We ran PET-MAD-S 1.6 (machine-learned potential) on CuIn4 (space group Ccce) (remark: without LO-TO splitting) and found that its highest phonon wavenumber at q = 0 (without LO–TO splitting) is 182 cm-1.
When CsInI2 (space group P-3m1) is calculated with PET-OMAD-S (machine-learned potential) (remark: without LO-TO splitting), the highest phonon wavenumber at q = 0 (without LO–TO splitting) is 77 cm-1.
When TaNbCTe (space group Imm2) is calculated with DFT-PBE (remark: without LO-TO splitting), the highest phonon wavenumber at q = 0 (without LO–TO splitting) is 459 cm-1.
We ran DFT-PBE on YGaAlN3 (space group P2_1, no. 4) (remark: without LO-TO splitting) and found that its highest phonon wavenumber at q = 0 (without LO–TO splitting) is 691 cm-1.
We ran PET-OMat-S (machine-learned potential) on SrAgCoAs2 (space group P4/nmm, no. 129) (remark: without LO-TO splitting) and found that its highest phonon wavenumber at q = 0 (without LO–TO splitting) is 250 cm-1.
When GeBi2Te4 (space group R3m, no. 160) is calculated with rVV10 (remark: without LO-TO splitting), the highest phonon wavenumber at q = 0 (without LO–TO splitting) is 159 cm-1. When GeBi2Te4 (R-3m) is measured, the highest zone-centre phonon is 152 cm⁻¹ (single crystal, 300 K, Raman scattering).
We ran SevenNet-l3i5 (machine-learned potential) on RuCo5Ni (space group Cm, no. 8) (remark: without LO-TO splitting) and found that its highest phonon wavenumber at q = 0 (without LO–TO splitting) is 298 cm-1.
When In5P4Sb (space group R3m) is calculated with PET-OMat-S+D3(BJ) (machine-learned potential) (remark: without LO-TO splitting), the highest phonon wavenumber at q = 0 (without LO–TO splitting) is 322 cm-1.